DFT results

Calculations on ordered W0.5Mo0.5Al5 (P312) (under uniaxial strain of +2% in the [11-20] direction) with DFT-PBE yield a density of states within about 0.4 eV of the Fermi level of 0.196 states/eV per atom.
With DFT-PBEsol, we obtain for M'-yttrium tantalate (relaxed from P2/c) a lattice constant a of 5.100 Å, a lattice constant b of 5.412 Å, a lattice constant c of 5.281 Å, a density of 7.660 g/cm³, a mean distance to the nearest neighbour of 1.977 Å and a β of the conventional cell of 96.72 °. In the lab, it shows a = 5.11, c = 5.292 Å (XRD, on the paper's own axes). In the lab, YTaO4 (M' monoclinic, P2/c) shows a density of 7.55 g/cm³ (lightly doped phosphor).